Within DFT (PBEsol), GeSi3O8 [C2/m] (+1% biaxial strain in the (100) plane) is found to have an atomic volume of 8 Å^3/atom.

Al3 O6 Sc1 [R3, rhombohedral] was studied in DFT (PBE), where its atomic volume equals 9 Å^3/atom.

YTe [P-6m2] (+0.75% biaxial strain in the (0001) plane) was studied in SCAN, where its atomic volume equals 30 Å^3/atom. Measurements on unstrained YTe (Fm-3m) find a volume of 28.30 Å³/atom (diffraction).

aurivilliusite (Hg2OI) (+1.6% uniaxial strain along [100]) was studied in PET-MAD-S 1.6+D3(BJ) (machine-learned potential), where its atomic volume equals 25 Å^3/atom. In experiments on unstrained Hg2OI (C2/c), the volume is 25.21 Å³/atom (diffraction).

zinc-blende CdS was studied in r²SCAN+D3(BJ), where its atomic volume equals 25 Å^3/atom. Experimentally, it has a volume of 24.81 Å³/atom (diffraction).

Within LAK, Ga1 Mg10 Tl1 [C2, monoclinic] is found to have an atomic volume of 22 Å^3/atom.

Within DFT (LDA), Ga1 N1 (+3% biaxial strain in the (0001) plane) is found to have an atomic volume of 12 Å^3/atom. When unstrained Ga1 N1 (P63mc) is measured, the volume is 11.52 Å³/atom (diffraction).

Within PBE+D3, Ga1 P1 is found to have an atomic volume of 21 Å^3/atom. In the lab, Ga1 P1 (F-43m) shows a volume of 20.24 Å³/atom (diffraction).

Sr2SnS4 [Ama2] (-1% uniaxial strain along [100]) was studied in DFT (r2SCAN), where its atomic volume equals 27 Å^3/atom. In experiments on unstrained Sr2SnS4 (Ama2), the volume is 26.61 Å³/atom (diffraction).

bcc Ta was studied in DFT (r2SCAN), where its atomic volume equals 18 Å^3/atom. As measured, it has a volume of 18.06 Å³/atom (diffraction).

Au3 Cu1 Sn4 [C2/m, monoclinic] was studied in DFT (PBE), where its atomic volume equals 23 Å^3/atom.

Within DFT (PBE), C1 Hg2 Sr2 Te1 [P-6, hexagonal] (at 1 GPa) is found to have an atomic volume of 27 Å^3/atom.

Ta2GeSi3 [Amm2] was studied in DFT (PBE), where its atomic volume equals 15 Å^3/atom.

Within DFT (PBEsol), fluorite-type CoSi2 [Fm-3m, cubic] (-2.25% biaxial strain in the (110) plane) is found to have an atomic volume of 12 Å^3/atom. Measurements on unstrained CoSi2 (Fm-3m) find a volume of 12.87 Å³/atom (diffraction).

Within DFT (PBEsol), La4Y2O9 [R3] (-1% biaxial strain in the (0001) plane) is found to have an atomic volume of 15 Å^3/atom.

Within PET-OMat-S (machine-learned potential), MoSiC2 [R3m] is found to have an atomic volume of 12 Å^3/atom.

NaBiSSe [R3m] was studied in PET-OMAD-S+D3(BJ) (machine-learned potential), where its atomic volume equals 24 Å^3/atom.

Within DFT (PBE), Ge3 N2 P2 [Pm, monoclinic] (+2% biaxial strain in the (001) plane) is found to have an atomic volume of 17 Å^3/atom.

Mg3 Te4 Zn1 [P-43m, cubic] was studied in DFT (r2SCAN) (remark: doubtful), where its atomic volume equals 32 Å^3/atom.

Within Stillinger-Weber (force field), Cd2 S1 Se1 [Cm, monoclinic] is found to have an atomic volume of 26 Å^3/atom.

Within DFT (LDA), Co1 Ni3 Si8 [R-3m, rhombohedral] (-1% uniaxial strain along [100]) is found to have an atomic volume of 13 Å^3/atom.

Hf3 N6 Ti1 Zr2 [C2/m, monoclinic] was studied in PET-OMAD-S (machine-learned potential), where its atomic volume equals 11 Å^3/atom.

Ge3 N8 Si2 Sn1 [Pm, monoclinic] (-0.8% biaxial strain in the (001) plane) was studied in DFT (PBEsol), where its atomic volume equals 12 Å^3/atom.

Within MACE-MPA-0 (machine-learned potential), Ag2 Au1 Sn1 [P3m1, trigonal] is found to have an atomic volume of 20 Å^3/atom.

Within DFT (r2SCAN), Ge2 N8 Si1 Sn3 [Pm, monoclinic] (+1% biaxial strain in the (001) plane) is found to have an atomic volume of 14 Å^3/atom.

Within GFN1-xTB (tight binding), Nb is found to have an atomic volume of 19 Å^3/atom. In experiments on it, the volume is 17.98 Å³/atom (diffraction).

Within DFT (r2SCAN), N2 Sn1 Zn1 [P21/c, monoclinic] is found to have an atomic volume of 14 Å^3/atom.

Ge1 O8 Si2 Sn1 [Pmmm, orthorhombic] was studied in DFT (PBE), where its atomic volume equals 10 Å^3/atom.

MoSeTe [P-6m2] was studied in PBE+D3(BJ), where its atomic volume equals 22 Å^3/atom.

Bi2 Mg2 Yb1 [P-3m1, trigonal] (-2.4% biaxial strain in the (0001) plane) was studied in SevenNet-0 (machine-learned potential), where its atomic volume equals 30 Å^3/atom. Measurements on unstrained Bi2 Mg2 Yb1 (P-3m1) find a volume of 29.57 Å³/atom (173 K, diffraction).

Si2GeO6 [C222] (-2% biaxial strain in the (010) plane) was studied in DFT (LDA), where its atomic volume equals 14 Å^3/atom.

Cd6 Hg1 Te7 [R3m, rhombohedral] (+1.5% uniaxial strain along [0001]) was studied in DFT (PBE), where its atomic volume equals 37 Å^3/atom.